compound, space group, system, theory, remark, result, expt.
HfZrCN, R3m, "Na substituting for Hf, 1 in 7", vdW-DF-cx, doubtful: it includes the strain energy of another functional's geometry, substitutional energy 4.35 eV, -
alpha-quartz silicon dioxide, -, -, non-SCC DFTB (tight binding), -, mean atomic volume 12.3 Å3/atom, volume 13.03 Å³/atom (diffraction)
monoclinic CdBiS₂Br, C2/m, -, GGA-PBE, -, mean atomic volume 26.0 Å3/atom, "volume 24.94 Å³/atom (293 K, diffraction)"
layered hexagonal AlN, P63/mmc, -, B3LYP, -, theoretical largest gap near EF 5.137 eV; theoretical HOMO-LUMO gap 5.137 eV, "AlN (2H, P63mc): band gap 6.2 eV (direct)"
monoclinic ordered Sn₀.₁Si₀.₄Ge₀.₅, Cm, "Sn_Si⁰ defect (site 4 of 4), 30-atom cell", GFN1-xTB (tight binding), -, theoretical largest gap near EF 0.317 eV; theoretical HOMO-LUMO gap 0.317 eV, -
NbW2Mo, Cmm2, "(010) surface, 4.5 Å film", GGA-PBEsol, -, density of states within about 0.2 eV of the Fermi energy 0.887 states/eV per atom, -
tetragonal NaZn₂Ga₂(100) slab, I4/mmm, 7.9 Å film, DFT-LDA, -, density of states within about 0.2 eV of the Fermi energy 0.490 states/eV per atom, -
monoclinic ordered Sn₀.₅Si₀.₅SSe, Pm, "2D sheet, 1 layer", PET-OMat-S+D3(BJ) (machine-learned potential), -, E_f -0.35 eV atom⁻¹, -
rhombohedral NaYAsBr(11-20) slab, R3m, 4.1 Å film, DFT-LDA, -, surface energy γ 0.70 J/m2, -
1T-niobium(IV) selenide, P-3m1, "2D sheet, 2 layers", PBE+D3(BJ), -, theoretical bandgap energy 0.00 eV, "bulk NbSe2 (P63/mmc): band gap 0 eV (a metal, no gap)"
CuGaAl, F-43m, "neutral Ga vacancy, 24-atom cell", r²SCAN, -, density of states within about 0.4 eV of the Fermi energy 0.291 states/eV per atom, -
aluminium(111) slab, -, 11.7 Å film, MACE-MPA-0 (machine-learned potential), -, surface energy γ 0.78 J/m2, "Al (fcc, Fm-3m): mean surface energy 1.169 J/m² (polycrystal, ultrasonic measurement)"
hexagonal Nb₄InC₃, P6₃/mmc, "Zn_In defect, 25% Zn", GGA-PBEsol, -, density of states within about 0.4 eV of the Fermi energy 0.283 states/eV per atom, -
orthorhombic TiHf₂NbO₈, Pmmm, -, revPBE, -, magnetic moment 0.05 μ_B/atom, -
Ag4Br3Cl, Pm-3m, -, RPBE, doubtful: it includes the strain energy of another functional's geometry, mixing energy relative to AgBr and AgCl in the Fm-3m structure 2.150 meV/atom, -
Mn2FeSSe2, P3m1, "neutral Mn-on-S antisite, 24-atom cell", GGA-PBEsol, -, density of states within about 0.4 eV of the Fermi energy 0.819 states/eV per atom; electron spin polarization in an energy window around EF -19.08 %; cell spin magnetic moment 41.53 μ_B; highest spin magnetic moment among all atomic sites 3.812 μ_B, -
CsCl-type CsBr, Pm-3m, "(110) surface, 6.0 Å film", PBE+D3(BJ), -, VBM depth below vacuum 5.22 eV, CsBr (Pm-3m): ionisation energy 7.29 eV (photoelectric threshold)
rock-salt CsCl, Fm-3m, "K substituting for Cs, 1 in 16", DFT-LDA, -, theoretical largest gap near EF 4.818 eV; theoretical HOMO-LUMO gap 4.818 eV, "undoped CsCl (CsCl type, Pm-3m): band gap 8.3 eV (mostly low-temperature values)"
Mg5ZnO6, C2/m, -, PW91, -, theoretical bandgap energy 3.48 eV, -
monoclinic In₅GaTe₃Se₃, Cm, -, vdW-DF-C09, doubtful: it includes the strain energy of another functional's geometry, E_f -0.38 eV atom⁻¹, -
hexagonal close-packed lutecium(11-20) slab, -, 5.3 Å film, GGA-PBE, -, surface energy γ 1.12 J/m2, -
rhombohedral ordered In₀.₅Ga₀.₅AlO₃, R3, "Al_In⁰ defect, 40-atom cell, from the pure elements", GGA-PBE, doubtful: it includes the strain energy of another functional's geometry, energy of formation -3.81 eV, -
VTaC₂, -, "slab cut parallel to the (11-20) plane, about 9 Å thick ({110} on the underlying cubic axes), with Mo for the outermost V", WC, -, density of states within about 0.2 eV of the Fermi energy 0.459 states/eV per atom, -
tetragonal gallium(III) phosphide, I-4m2, "As_P defect, under +2.4% of biaxial strain in the (001) plane, 1 in 16", GGA-PBE, -, cell length a 3.985 angstrom; c-axis length 5.424 angstrom; mean dopant–neighbour distance over the 4 closest atoms 2.477 angstrom; relative change in volume per atom 0.532 %, -
lanthanum monobismuthide, -, "slab cut parallel to the (001) plane, about 10 Å thick, with Ga for the outermost La", GGA-PBE, -, density of states within about 0.2 eV of the Fermi energy 1.057 states/eV per atom, -
tetragonal TiNbRh₅Cu₂Al₅, P4mm, -, GGA-PBE, -, density of states within about 0.4 eV of the Fermi energy 0.464 states/eV per atom, -
CoAgCuIn, P3m1, -, GGA-PBEsol, -, mean atomic volume 16.3 Å3/atom, -
Heusler Ni₂MnSn, Fm-3m, "Sb_Sn defect, 25% Sb", GGA-PBEsol, -, cell length a 5.963 angstrom; mean dopant–neighbour distance over the 8 closest atoms 2.562 angstrom; relative change in volume per atom 0.041 %, -
orthorhombic YCoC₂, Amm2, -, PET-OMat-S (machine-learned potential), -, E_f -0.41 eV atom⁻¹, -
Al2O3, R3m, "Zn substituting for Al (6-fold site), 1 in 14", r²SCAN, -, cell length a 3.022 angstrom; c-axis length 17.31 angstrom; mean dopant–neighbour distance over the 6 closest atoms 2.102 angstrom; relative change in volume per atom 1.077 %, -
w-BN, P63mc, "(10-10) surface, 11.0 Å film", GGA-PBEsol, -, theoretical bandgap energy 3.77 eV, "bulk BN (hexagonal, P63/mmc): band gap 6.4 eV (approximate)"
wolfram, -, "slab cut parallel to the (111) plane, about 7 Å thick, with Ti for the outermost W", GGA-PBEsol, -, vacuum work function 3.41 eV, -